DFT results

We ran DFT-LDA on B2 NiAl (Pm-3m) and found that its density of states within about 0.2 eV of the Fermi level is 0.397 states/eV per atom and its mean Fermi velocity is 7.220 10⁵ m/s.

When InAl₂P₂Sb (I4̄m2) (at a pressure of 8 GPa) is calculated with r2SCANh, the calculated band gap is 1.62 eV.

When ordered Zr₀.₅Ti₀.₅AgCuIn (P4̄m2) is calculated with AM05, the density of states within about 0.2 eV of the Fermi level is 0.466 states/eV per atom.

We ran DFT-LDA on HfGe₂ (Cmcm) and found that its formation energy is -0.58 eV/atom.

We ran TM on ordered Mg₀.₇₅Zn₀.₂₅O (P4/mmm) (-4.5% axial strain along [100] at fixed cross-section) and found that its energy relative to the unstrained cell is 22.16 meV/atom and its uniaxial stress, positive in tension is -17.09 GPa.

When NiSi (Pmmn) is calculated with HSE06 hybrid DFT, the volume is 11.2 Å³/atom. As measured, NiSi (Pnma) has a volume of 12.10 Å³/atom (diffraction).

We ran PET-OMat-S (machine-learned potential) on Sr4SSe3 (P4/mmm) and found that its volume is 30.4 Å³/atom.

We ran HSE06 hybrid DFT on Hf2CrN (Immm) (on the lattice of Hf2TiN) and found that its lowest optical phonon at the zone centre (negative if imaginary) is 120.3 cm⁻¹.

When ordered Zr₀.₅Ti₀.₅S₃ (Pm) is calculated with r2SCAN+D3(BJ), the shortest distance from Zr to its first shell of neighbours is 2.572 Å and the longest distance from Zr to its first shell of neighbours is 2.708 Å.

We ran DFT (PBEsol) on Zn₂Ni₃In (R3̄m) and found that its bulk modulus is 124 GPa.

We ran vdW-DF-cx on OsGaAl (I4mm) (remark: doubtful: it includes the strain energy of another functional's geometry) and found that its formation energy is -0.33 eV/atom.

When ZnHfN₂ (P3m1) is calculated with SevenNet-0 (machine-learned potential) (remark: without LO-TO splitting), the highest zone-center phonon is 627 cm-1.

When TiSnSe₄ (P222₁) (using the TiSnS₄ cell parameters) is calculated with r2SCAN meta-GGA, the mean distance to the nearest neighbour is 2.435 Å and the mean distance from the Se site to its 2 nearest neighbours is 2.459 Å.

We ran DFT-LDA on HgP₂ (P6₃/mmc) (remark: doubtful: it relaxed to a cell whose proportions differ from the given one's by over 8%) and found that its density of states within about 0.2 eV of the Fermi level is 0.169 states/eV per atom.

We ran r2SCAN+rVV10 on ordered GeS₁.₅Te₀.₅ (P3m1) and found that its formation energy is -0.21 eV/atom.

When CdVPd₂ (P4/mmm) (using the MgVPd₂ cell parameters) is calculated with r2SCAN meta-GGA, the resistivity times mean free path, ρλ (in the basal plane) is 8.570 10⁻¹⁶ Ω m² and the resistivity times mean free path, ρλ (along c) is 9.628 10⁻¹⁶ Ω m².

When A15 V₃Au (Pm3̄n) is calculated with SG4, the formation energy is -0.09 eV/atom.

When PtNiCu₆ (P4/mmm) is calculated with WC, the density of states within about 0.2 eV of the Fermi level is 0.538 states/eV per atom.

We ran DFT (PBEsol) on RhCo₂Sn (P4/mmm) (remark: without LO-TO splitting) and found that its highest zone-center phonon is 248 cm-1.

When Y₂RuSi₂ (P4/mbm) is calculated with PBEsol+DMFT, the largest lasting moment of a d shell in the paramagnet is 0.101 μB, the largest instantaneous moment of a d shell is 1.496 μB and the mass enhancement of the quasiparticles is 1.089.

We ran PBEsol+D3(BJ) on GaB₂As₃ (Imm2) and found that its volume is 15.9 Å³/atom.

We ran DFT (PBEsol) on CrGeN2 (P63/mmc) and found that its formation energy is -0.15 eV/atom.

We ran DFT (PBEsol) on ordered InAs₀.₈Sb₀.₂ (R3m) (+1.5% axial strain along [112̄0] at fixed cross-section) (remark: without LO-TO splitting) and found that its highest zone-center phonon is 212 cm-1.

When Sn₅GeAs₆ (Cm) is calculated with HSE06+D3(BJ), the volume is 25.3 Å³/atom.

When MgGa2Te3Se (P1) is calculated with HSE06 hybrid DFT (remark: doubtful: it includes the strain energy of another functional's geometry), the energy of mixing from MgGa2Te4 and MgGa2Se4 in the I-4 structure is 8.580 meV/atom.

We ran DFT (PBEsol) on Li₄BaAs₂ (R3̄m) and found that its electron effective mass is 0.39 m_e.

We ran HISS+SOC on CdIn2GeN4 (I-42m) and found that its calculated smallest direct gap is 1.869 eV.

When KHF₂ (R3̄m) is calculated with HSE06+BSE, the binding energy of the lowest direct exciton is 2.422 eV, the energy of the lowest bright exciton is 6.688 eV and the refractive index at 589 nm with excitons is 1.357. When KHF2 (I4/mcm) is measured, the refractive index is 1.342 (single crystal, at 589 nm, along c).

We ran mBEEF on ordered Cd₀.₇₅Mg₀.₂₅O (Pmmm) and found that its volume is 12.5 Å³/atom.

When ordered Mg₀.₅Zn₀.₅SnAs₂ (I4̄) (+1% biaxial strain parallel to (100)) is calculated with LC-ωPBE, the calculated smallest direct gap is 5.372 eV, the energy relative to the unstrained cell is 1.529 meV/atom and the mean in-plane stress, positive in tension is 0.962 GPa.

When V₅Mg (Cmmm) is calculated with DFT (PBEsol) (remark: without LO-TO splitting), the highest zone-center phonon is 379 cm-1.

When LiScIrP (F4̄3m) is calculated with HSEsol, the calculated band gap is 0.63 eV.